Computed values

- Cr3Co (Pm-3n): HSE06 hybrid DFT near-Fermi-level density of states (DOS, window half-width ≈ 0.2 eV) 0.409 states/eV per atom, spin polarisation near the Fermi level 43.73 %, maximum atom-resolved spin moment 1.918 Bohr magnetons
- C8H6N2S6 (P21/c), at 0.5 GPa: r²SCAN+D3(BJ)-ATM theoretical minimum direct energy gap 0.824 eV
- PtPdLiGa (No. 99): HSEsol near-Fermi-level density of states (DOS, window half-width ≈ 0.2 eV) 0.222 states/eV per atom, ⟨v$_F$⟩ 8.338 10⁵ m/s
- MgGa$_2$GeN$_4$ (No. 25): HSE06 hybrid DFT theoretical energy band gap 2.29 eV
- orthorhombic KNbO$_3$: mTASK (remark: doubtful) directionally averaged hole effective mass (harmonic mean) 1.640 m₀
- Pd4SnSb (P4mm): HSE06 hybrid DFT (remark: without LO-TO splitting) maximum zone-center phonon frequency (no LO-TO splitting) 205 cm^-1
- Y$_2$TaCo$_2$ (No. 71): r2SCAN meta-GGA near-Fermi-level density of states (DOS, window half-width ≈ 0.2 eV) 0.860 states/eV per atom
- monoclinic Ag$_2$CO$_3$, ε_[100] = -1.5%, uniaxial: DFT (PBEsol) average volume per atom 12.2 Å³/atom [experiment: unstrained Ag2CO3 (P21/m): volume = 12.57 Å³/atom (diffraction)]
- MgTiVO4 (Cm): r2SCAN meta-GGA (remark: not the ground state) average volume per atom 10.4 Å³/atom
- SeOF$_2$ (No. 11): HSE06+D3 D$_{calc}$ 3.226 g/cc, lattice parameter β (conventional cell) 107.8 °
- 15R-ZnS, strained +2.25% in shear between [1-100] and [11-20]: HSE06 hybrid DFT theoretical minimum direct energy gap 3.396 eV [experiment: unstrained ZnS (β, F-43m): band gap = 3.6 eV (0 K)]
- Pt$_4$NiAl$_2$Si$_3$ (No. 38): PBEsol+DMFT maximum long-time d-shell magnetic moment in the paramagnetic phase 0.027 Bohr magnetons, max. instantaneous d moment 0.925 Bohr magnetons, QP mass enhancement 1.019
- ordered ZrTe$_{0.75}$Se$_{1.25}$ (No. 6): DFT (PBEsol) average volume per atom 26.5 Å³/atom
- GdCoPb$_5$ (No. 123): r2SCAN meta-GGA magnetic moment per atom 1.20 Bohr magnetons per atom
- Co2Cu2Ni (P-1), P-1 order with 61% unlike pairs: DFT (PBEsol) magnetic moment per atom 0.76 Bohr magnetons per atom
- LaYIr2Zn (Pmmn), at 4.5 GPa: DFT (PBEsol) average volume per atom 19.7 Å³/atom